First-principles data

According to PW91, the (110) surface of Al1 Nb1 Ru2 in Fm-3m, #225 (6.6 Å film) has a N(E) within ~0.2 eV of E_F of 0.795 states/eV per atom.

According to PBEsol, neutral interstitial O (O_i) in Au1 Pd1 in R-3m, #166 (under +0.8% of biaxial strain in the (0001) plane ({111} on the underlying cubic axes), 32-atom cell) has a maximum host-atom displacement of 0.278 Å.

According to PBEsol, the (11-20) surface of CdPb in P-6m2 (6.8 Å film) (remark: doubtful) has a N(E) within ~0.2 eV of E_F of 0.348 states/eV per atom.

At the PBE level, the (11-20) surface of As1 Ni2 P1 in P-6m2, #187 (7.0 Å film) shows a N(E) within ~0.2 eV of E_F of 0.434 states/eV per atom.

According to PBE+D3(BJ), a sheet of As2Se3 in R-3m (2 layers) has a ⟨d_NN⟩ of 2.656 Å, a z_max − z_min of the atomic positions of 15.54 Å and a mean interlayer d-spacing of 9.107 Å.

According to PBE, Al at the Si position (Al_Si) (site 4 of 4) in Ir1 Pd1 Pt2 Si4 in Pm, #6 (25% Al) has a N(E) within ~0.4 eV of E_F of 0.243 states/eV per atom.

At the r2SCAN level, white tin (Sn) shows a N(E) within ~0.4 eV of E_F of 0.445 states/eV per atom.

According to PBEsol, the (100) surface of epsilon-Cu3Sn in Pmmn (4.3 Å film) has a ⟨d_NN⟩ of 2.591 Å, a z_max − z_min of the slab's atomic positions of 2.642 Å and a minimum nearest-neighbour distance of 2.531 Å.

According to r2SCAN+D3(BJ)-ATM, W2MoSi6 in C222 has a calculated bandgap of 0.00 eV.

According to optB86b-vdW, the (100) surface of Mo1 Si4 W1 in Cmmm, #65 (9.0 Å film) has a N(E) within ~0.2 eV of E_F of 0.461 states/eV per atom.

According to PBEsol, a (110) film of InN (about 11 Å thick, with B for the outermost In) (remark: doubtful: the gap is so narrow that the bands may be crossed or inverted) has a calculated lowest direct bandgap of 0.462 eV.

According to LDA, the (11-20) surface of O2 Rb1 Sc1 in R-3m, #166 (4.8 Å film) has an ionization potential of 3.72 eV.

At the PBEsol level, the (11-20) surface of Ge2 Si3 Sn1 in P3m1, #156 (8.1 Å film, hydrogen-capped) shows a calculated bandgap of 1.12 eV.

At the PBE level, Mg1 S2 Se1 Zn2 in F222, #22 shows a V/N of 22.2 Å^3/atom.

According to PBE, Cl6 Cs1 Pt1 Rb1 in F-43m, #216 has a V/N of 31.5 Å^3/atom.

Measurements on GeS (Pnma) find an electron affinity of 4.11 eV (photoemission ionisation energy minus band gap). According to LDA, a sheet of alpha-GeS (3 layers) has an EA of 3.86 eV.